First-principles data

ilmenite-type NiTiO3 by LDA -> largest spin moment on one atom 1.452 μB [lab value: ordered moment = 2.25 μB (powder, for Ni, neutron diffraction)]